Simulation summary

- bütschliite CaK2C2O6, under uniaxial strain of +3% in the [1-100] direction: DFT-PBEsol static k value 7.7
- BN, two-dimensional crystal: DFT-PBE electron affinity χ 1.16 eV
- LiCaAlF6 (space group P-31c), -0.75% biaxial strain in the (0001) plane: DFT-PBEsol length of lattice vector a 4.966 angstrom, c lattice constant 9.705 angstrom, ρ 3.012 g cm⁻³, average nearest-neighbor distance ⟨d_NN⟩ 1.885 angstrom, distance from lithium to the closest atom in its first coordination shell 1.990 angstrom, maximum first-shell bond length around lithium 1.990 angstrom; vs experiment: unstrained LiCaAlF6 (colquiriite, P-31c): a = 5.02, c = 9.67 Å; unstrained LiCaAlF6 (trigonal, P-31c): density = 2.99 g/cm³ (300 K)
- NiCoRu (space group #12): MACE-MPA-0 (machine-learned potential) atomic volume 12.0 Å³ per atom
- Al5Ni2IrRu2 (space group #99), +0.75% (001) biaxial strain: DFT-PBEsol relative change in the (001) interplanar spacing -0.567 %
- MgO (space group Fm-3m), +2.4% biaxial strain in the (001) plane: DFT-PBEsol strain energy per atom 9.480 meV atom⁻¹, average in-plane normal stress (+ tensile, − compressive) 6.773 GPa
- GaInB2N4 (space group P3m1): rev-vdW-DF2 atomic volume 10.2 Å³ per atom
- rock-salt SnAs (space group #225), at p = 1 GPa: PBE+D3(BJ) atomic volume 23.1 Å³ per atom
- GaTlSeTe (space group #69): PET-OMAD-S (machine-learned potential) (remark: without LO-TO splitting) highest-frequency Γ mode without LO–TO splitting 244 cm^-1
- face-centered cubic Cu: DFT-PBEsol B_0 174 GPa; vs experiment: bulk modulus = 140 GPa (fcc)
- ordered Mg0.5Zn0.5O (space group #26), under uniaxial strain of +0.8% in the [100] direction: rigid-ion Morse (force field) strain energy per atom 0.205 meV atom⁻¹, axial stress under uniaxial loading (tensile positive) 0.697 GPa
- PbAs2Nb2O9 (space group #139): MACE-MPA-0 (machine-learned potential) atomic volume 13.6 Å³ per atom
- ordered Mo0.5W0.5B4 (space group #12): PET-MAD-S 1.6 (machine-learned potential) Voigt–Reuss–Hill shear modulus 280.3 GPa, VRH Young's modulus 637.0 GPa
- perovskite KMgF3 (space group Pm-3m): WC B_0 71 GPa; vs experiment: bulk modulus = 75.1 GPa (adiabatic)
- LaN (space group #225), using the LaO cell parameters: AM05 DOS within ~0.2 eV of E_F 0.237 states/eV per atom, avg. Fermi velocity v_F 4.094 10⁵ m/s, Voigt–Reuss–Hill shear modulus 73.21 GPa, VRH Young's modulus 192.3 GPa, C11 298.0 GPa, C12 109.2 GPa
- SnAl2SrO6 (space group #155): DFT-r2SCAN (remark: doubtful) hole effective mass (harmonic mean over directions) 2.175 mₑ
- TaInO4 (space group #115): DFT-PBE formation energy from the elements -2.22 eV per atom
- Mo2WS4Se2 (space group #8), +1.5% [010] uniaxial strain, lateral dimensions fixed: GFN1-xTB (tight binding) (remark: doubtful) m_e* 0.87 mₑ
- Zn2Pb3SeTe4 (space group #12), under uniaxial strain of +0.8% in the [100] direction: PET-MAD-S 1.6 (machine-learned potential) atomic volume 32.5 Å³ per atom
- CdPbSe2 (space group #156): DFT-PBE (remark: without LO-TO splitting) highest-frequency Γ mode without LO–TO splitting 168 cm^-1
- H2SeO3 (space group #1), at p = 4 GPa: PBE0@PBE calculated E_g^dir 7.080 eV
- TiSi2O6 (space group C2): DFT-PBE atomic volume 15.4 Å³ per atom
- 2H-CoBaO3, +2% equibiaxial strain in (0001), other strain components zero: PBE+rVV10L DOS within ~0.2 eV of E_F 0.480 states/eV per atom, spin polarization ratio near the Fermi energy -96.97 %, maximum site-projected spin moment 0.778 μ_B; vs experiment: unstrained CoBaO3 (hexagonal, chains of face-sharing CoO6 octahedra, P63/mmc): ordered moment = 0.53 μB (for Co, neutron powder diffraction)
- Sn2HfSe6, two-dimensional crystal: revPBE electron affinity χ 5.24 eV
- ordered Hf0.125Ti0.875Si (space group #6): DFT-PBE calculated electronic band gap 0.00 eV
- ordered Ge0.75Si1.25C (space group #6), -0.8% (100) biaxial strain: DFT-r2SCAN atomic volume 13.5 Å³ per atom
- Ti2ZrBa3O9 (space group #99), under uniaxial strain of +3% in the [100] direction: MACE-MPA-0 (machine-learned potential) atomic volume 14.2 Å³ per atom
- InAlPAs (space group R3m), on the lattice of InGaPAs: PET-OMat-S (machine-learned potential) (remark: without LO-TO splitting) highest-frequency Γ mode without LO–TO splitting 356 cm^-1
- ordered Hf0.75Zr0.25O2 (space group #115): SevenNet-0 (machine-learned potential) formation energy from the elements -3.48 eV per atom
- Co2IrMn2Ta (space group #51): DFT-PBE maximum site-projected spin moment 2.740 μ_B
- CuCo3 (space group P-6m2): DFT-PBE ρ 8.977 g cm⁻³, average nearest-neighbor distance ⟨d_NN⟩ 2.463 angstrom, length of lattice vector a 2.498 angstrom, c lattice constant 8.227 angstrom, avg. NN distance at the Cu site (12 neighbors) 2.536 angstrom
- NiCoGeSi (space group #31): DFT (LDA) DOS within ~0.2 eV of E_F 0.329 states/eV per atom